{"formula": "magnesium germanium nitride (MgGeN2)", "sg": "P3m1, trigonal", "xc": "HSEsol", "calculated band gap [eV]": 1.2, "experiment": "MgGeN2 (Pna21): band gap 4.28 eV (film, optical transmittance)"}
{"formula": "Ge2Ir3Mo3Si", "sg": "P-6, hexagonal", "xc": "DFT-PBE", "calculated band gap [eV]": 0.0}
{"formula": "C2CuInO6", "sg": "R-3, rhombohedral", "case": "+2.25% biaxial strain in the (0001) plane, other dimensions held", "xc": "PBEsol+D3(BJ)", "calculated band gap [eV]": 0.2}
{"formula": "Cd3SeTe2", "sg": "C2, monoclinic", "case": "-1.5% biaxial strain in the (001) plane", "xc": "vdW-DF-cx", "remark": "doubtful: so small a gap may close between the k-points", "calculated band gap [eV]": 0.1}
{"formula": "GeBiInS4", "sg": "I-4m2", "xc": "DFT-PBE", "calculated band gap [eV]": 0.0}
{"formula": "Zr2GeSiO8", "sg": "Pm", "xc": "DFT-PBEsol", "calculated band gap [eV]": 2.3}
{"formula": "BiClNb", "sg": "R3m, rhombohedral", "xc": "LAK", "calculated band gap [eV]": 0.0}
{"formula": "FeSi-type ruthenium monosilicide", "xc": "hybrid DFT (HSE06)", "remark": "doubtful: the step to a band edge, which was taken from another method's bands, may not hold here", "calculated band gap [eV]": 0.6, "experiment": "band gap 0.31 eV (activated resistivity)"}
{"formula": "Ga2SeTe", "sg": "R3m, rhombohedral", "case": "-1.5% biaxial strain in the (0001) plane", "xc": "GW (G₀W₀@PBE)", "calculated band gap [eV]": 1.2, "experiment": "GaTe0.5Se0.5 (alloy, monoclinic, C2/m): band gap 1.8 eV (nanostructure, photoluminescence)"}
{"formula": "Cr3MnTe4", "sg": "P2/m, monoclinic", "xc": "WC", "calculated band gap [eV]": 0.0}
{"formula": "O6Si2Sn", "sg": "C2, monoclinic", "xc": "HSE06@PBE", "calculated band gap [eV]": 5.1}
{"formula": "Ti2ZrSnO8", "sg": "I-4", "case": "+2.4% uniaxial strain along [001]", "xc": "DFT-PBEsol", "calculated band gap [eV]": 2.4}